Q: What does PBEsol give for Ti4CrN4 in I4/m, tetragonal?
A: The V/N is 10 Å³ per atom.

Task: estimate the HSE06 result for the (100) surface of Sr2Ca2Mg in I4/mmm (8.3 Å film).
Answer: electron work function 2.7 eV

Task: estimate the EAM (force field) result for Ti2PtAl3 in Cmmm, orthorhombic (remark: doubtful: it relaxed to a cell whose proportions differ from the given one's by over 8%).
Answer: V/N 16 Å³ per atom

Task: estimate the r2SCAN result for a RbSbS2(010) slab in P-1, triclinic (9.2 Å thin film).
Answer: surface energy per unit area 0.3 J/m^2

Task: estimate the HSE06 result for Ni_Rh in ScHfIrRh in F-43m, cubic (1 in every 8 substituted).
Answer: density of states within about 0.4 eV of the Fermi energy 0.465 states/eV per atom

Q: What does HISS give for Mg3Ni8Sn in Cm, monoclinic?
A: The density of states within about 0.4 eV of the Fermi energy is 0.528 states/eV per atom.

Q: What does N12 give for Cs2PtF4BrCl in I4mm, tetragonal?
A: The hole effective mass (harmonic mean over directions) is 2.406 m₀.

Experimentally, undoped CuInS2 (I-42d) has a band gap of 1.56 eV (powder, optical transmission).
Q: What does r2SCAN+D3(BJ)-ATM give for Au substituting for In in CuAu-ordered CuInS2 in P-4m2 (1 in 8) (remark: doubtful: the moment doesn't fit the electron count, so bands are partly filled on this k-mesh)?
A: The calculated width of the largest electronic gap close to EF is 0.300 eV and the calculated energy gap between occupied and unoccupied states is 0.000 eV.

Q: What does HSEsol give for In2GaAlSb4 in P-4m2, tetragonal?
A: The calculated width of the largest electronic gap close to EF is 0.826 eV and the calculated energy gap between occupied and unoccupied states is 0.826 eV.

Q: What does PET-OMAD-S (machine-learned potential) give for N_i (q = 0) in Mo4C3Si in Pmm2, orthorhombic (32-atom supercell, referenced to the pure elements)?
A: The ΔEf is 1.8 eV.

Q: What does PBEsol give for the (100) surface of FePtPdNi in I-4m2 (3.8 Å film)?
A: The density of states within about 0.2 eV of the Fermi energy is 1.047 states/eV per atom, the spin polarization near the Fermi level is -58.81 % and the largest local magnetic moment (spin contribution) is 3.214 μ_B.

Task: estimate the optPBE-vdW result for Mg6Ir4ZnCdSi4 in Cm, monoclinic.
Answer: calculated band-gap energy 0.0 eV